First-principles data

compound, symmetry, case, method, remark, result, experimental value
trigonal Cd6SSeTe4, P-3m1, -, PBEsol, -, formation energy -0.31 eV/atom, -
Fe3Pt, P4/mmm, -, SCAN, -, magnetic moment 2.28 μB/atom, "Fe3Pt (Cu3Au type, Pm-3m): saturation moment per atom = 2.24 μB (0 K, ordered state)"
hexagonal SrPtAu4, P-6m2, on the lattice of SrPtCu4, PBEsol, -, D(E) averaged from about 0.2 eV below to about 0.2 eV above EF 0.183 states/eV per atom, -
K2MgCl2I2, I4/mmm, -, QSGW, -, computed smallest direct gap 6.909 eV; median of the optical transition energies 11.36 eV, -
monoclinic Sc3S4, C2/m, -, r2SCAN, -, formation energy -2.23 eV/atom, -
monoclinic LaMoN3, P21/m, +2% biaxial strain in the (001) plane, PBEsol, -, energy relative to the unstrained structure 7.854 meV atom⁻¹; mean biaxial stress (tension positive) 3.868 GPa, -
monoclinic CdZrSi2O7, C2, -1.5% uniaxial strain along [100], BEEF-vdW, -, me* 0.60 m_e, -
rammelsbergite (NiAs2), -, +0.75% biaxial strain in the (001) plane, r2SCAN, -, longest Ni–neighbour distance in the first coordination sphere 2.389 Å; out-of-plane strain ε⊥ for the (001) orientation -0.783 %, -
orthorhombic ordered In0.875Al0.125P, Amm2, -, HSE06, -, computed smallest direct gap 1.675 eV, -
cubic NiAl, P213, -, SevenNet-0 (machine-learned potential), -, volume per atom 12.3 Å3/atom, NiAl (Pm-3m): volume = 11.96 Å³/atom (diffraction)
rhombohedral Ru3WGe4, R3, -, PET-OMat-S (machine-learned potential), -, shear modulus (VRH average) 69.41 GPa; polycrystalline Young's modulus (Hill) 184.1 GPa; second-order elastic constant C11 284.0 GPa; second-order elastic constant C12 122.6 GPa; second-order elastic constant C13 114.8 GPa; second-order elastic constant C33 315.0 GPa, -
rhombohedral Li4SrAs2, R-3m, -, PBEsol+D3(BJ), -, direction-averaged hole mass mh (harmonic mean) 0.337 m_e, -
orthorhombic InYO2, Pmmm, -, PBEsol, -, volume per atom 14.2 Å3/atom, -
monoclinic Cu2HgGeS2Te2, C2, -, PBEsol, -, formation energy -0.20 eV/atom, -
trigonal Tl3ClBr2, P-3m1, -, LDA, -, compression modulus 28 GPa, -
orthorhombic Pt7Ni5, Pmm2, -, r2SCAN, doubtful, min. optical phonon freq. at Γ (imag. as negative) 69.06 cm-1, -
tetragonal BaSrCo4P8, P4/mmm, at 3 GPa, SOGGA, -, D(E) averaged from about 0.4 eV below to about 0.4 eV above EF 0.549 states/eV per atom, -
trigonal Sn2VMo2Se10, P-3m1, -, rVV10, -, volume per atom 23.5 Å3/atom, -
tetragonal UCu2Si2, I4/mmm, -, optB88-vdW, -, volume per atom 15.9 Å3/atom, volume = 15.75 Å³/atom (diffraction)
tetragonal TaCu2Al5, I4/mmm, at 6 GPa, PBEsol, -, second-order elastic constant C33 155.2 GPa; second-order elastic constant C44 105.8 GPa; polycrystalline Poisson's ratio ν (Hill average) 0.340; polycrystalline longitudinal sound velocity 5.844 km s⁻¹; transverse wave speed cT in a polycrystalline solid 2.880 km s⁻¹; Debye temperature derived from elastic moduli 402.0 K, -
orthorhombic Sc2TaFe2, Cmmm, -, MACE-MPA-0 (machine-learned potential), without LO-TO splitting, highest optical phonon frequency at Γ 265 cm-1, -
rhombohedral MgAlInHfO6, R3, -, WC, doubtful: it includes the strain energy of another functional's geometry, formation energy -2.73 eV/atom, -
2H-CuAlO2, P63/mmc, +1.5% biaxial strain in the (10-10) plane, HSE06, doubtful, direction-averaged hole mass mh (harmonic mean) 4.992 m_e, "unstrained CuAlO2 (delafossite 3R, R-3m): hole mass = 0.6 m_e (single crystal, in the basal plane, 300 K, ARPES)"
SnGe, Amm2, -1.5% uniaxial strain along [100], rSCAN, -, D(E) averaged from about 0.2 eV below to about 0.2 eV above EF 0.375 states/eV per atom, -
tetragonal YScOS2, P4/nmm, -, MACE-MPA-0 (machine-learned potential), -, formation energy -2.50 eV/atom, -
Hg3Zn3S4Se2, P3m1, -1.5% uniaxial strain along [11-20], Stillinger-Weber (force field), -, energy relative to the unstrained structure 1.195 meV atom⁻¹; tension-positive uniaxial stress -1.069 GPa, -
monoclinic Rh3PtCu4, P2/m, at 12 GPa, PET-OMat-S (machine-learned potential), -, volume per atom 12.6 Å3/atom, -
tetragonal Mn3FeAl4, P4/mmm, -4.5% uniaxial strain along [001], PBEsol+DMFT, -, computed E_gap 0.00 eV, -
rhombohedral SnSe2, R-3m, +2% uniaxial strain along [11-20], rev-vdW-DF2, -, computed E_gap 0.00 eV, "unstrained SnSe2 (phase not stated): band gap = 1.0 eV (single crystal, indirect, forbidden transitions, optical absorption)"
body-centered cubic Ag, -, +3.6% uniaxial strain along [001], OFR2, -, volume per atom 16.8 Å3/atom, unstrained Ag (Fm-3m): volume = 16.87 Å³/atom (diffraction)
1T-TiSe2, -, +1.5% uniaxial strain along [1-100], rev-vdW-DF2, -, optical reflectivity at a wavelength of 589 nm 30.36 %; real refractive index (589 nm) 2.362; extinction coefficient at 589 nm 1.505; real refractive index (193 nm) 0.901; extinction coefficient at 193 nm 1.386, unstrained TiSe2 (P-3m1): refractive index = 5.92
tetragonal MnGaSn, I4/mmm, spins ferromagnetic, PBEsol, -, D(E) averaged from about 0.4 eV below to about 0.4 eV above EF 0.608 states/eV per atom; spin polarization ratio near the Fermi energy -9.98 %; maximum atom-resolved spin moment 2.205 μ_B, -